When 3C-SiC in F-43m (-0.75% uniaxial strain along [110]) is calculated with PBEsol, the volume is 10.3 Å³/atom. Experiment gives unstrained SiC (F-43m) a volume of 10.35 Å³/atom (diffraction).